Computed values

| crystal | symmetry | functional | remark | result | expt. |
|---|---|---|---|---|---|
| Sc4CAs | C2/c | r2SCAN | - | EFG V_zz (C) -0.82 ×10²¹ V/m²; quadrupole asymmetry parameter for carbon 0.74; EFG V_zz (As) -4.73 ×10²¹ V/m²; quadrupole asymmetry parameter for arsenic 0.03; magnitude of the As quadrupole coupling constant 35.6 MHz; position of the highest-frequency peak in the arsenic NQR spectrum 17.8 MHz | - |
| CaSb3O(PO4)3 | P2_1/m | r2SCAN + SOC | - | r2SCAN gap with SOC 2.47 eV | - |
| Sc2PtAuGe2 | P3m1 | r2SCAN | - | ε_1 at 633 nm 15; ε″(633 nm) 21 | - |
| Ta2Se | P4/nmm | r2SCAN+rVV10 | metallic, and in good metals electrons carry most of the heat | electronic thermal conductivity at 300 K from the Wiedemann–Franz law (r2SCAN) 5.2 W/(m·K); K/G 1.82; longitudinal elastic wave velocity (v_l) 3.42 km s⁻¹; shear-wave speed c_s 1.93 km s⁻¹; average speed of sound 2.14 km s⁻¹; θ_Debye 240 K; κ_L,min 0.57 W/(m·K) | Debye temperature 271 K (layered tetragonal, tP6, ceramic, calorimetric, heat capacity) |
| TaPt3Al2 | P4/mmm | r2SCAN | - | electronic DOS at the Fermi energy 0.54 per eV per atom | - |
| CaAuGa5 | P4/mmm | r2SCAN | - | shortest Au–Ga bond length 2.65 Å; Ga–Ga nearest-neighbor distance 2.89 Å; shortest Ca–Ga bond length 2.98 Å | - |
| La4Cu2O | I4/mmm | r2SCAN | - | V/N 25.6 A^3/atom | - |
| (PH4)(HI2) | Cm | r2SCAN+rVV10 shifted to the HSE06 gap | - | static refractive index n(0) 1.91; ε_∞ 3.64; refractive index at 589 nm 1.98; zero-frequency electronic birefringence Δn(0) 0.349; birefringence at a wavelength of 589 nm 0.411; Abbe coefficient 17 | - |